With PET-OMat-S (machine-learned potential), we obtain for Y4SbP2Bi (P4/mmm) a volume per atom of 26.9 Å^3/atom.

With DFT (PBEsol), we obtain for Cu6InSn (P-6m2) a volume per atom of 13.7 Å^3/atom.

With DFT (r2SCAN), we obtain for Ti2Cr2N3 (Fmmm) a volume per atom of 9.7 Å^3/atom.

With DFT (PBEsol), we obtain for SnGeN2 (Ima2) a volume per atom of 13.8 Å^3/atom.

With hybrid DFT (HSE06), we obtain for ZnKSb (P-6m2) a volume per atom of 32.2 Å^3/atom. In the lab, ZnKSb (P63/mmc) shows a volume of 31.24 Å³/atom (diffraction).

Calculations on Pt4NiU (F-43m) with DFT (r2SCAN) yield a volume per atom of 16.8 Å^3/atom.

Calculations on Nb2TaTiN4 (P4mm) with r²SCAN+D3(BJ)-ATM yield a volume per atom of 10.4 Å^3/atom.

Calculations on CuAgSr (P-6m2) with PET-OMAD-S (machine-learned potential) yield a volume per atom of 23.5 Å^3/atom.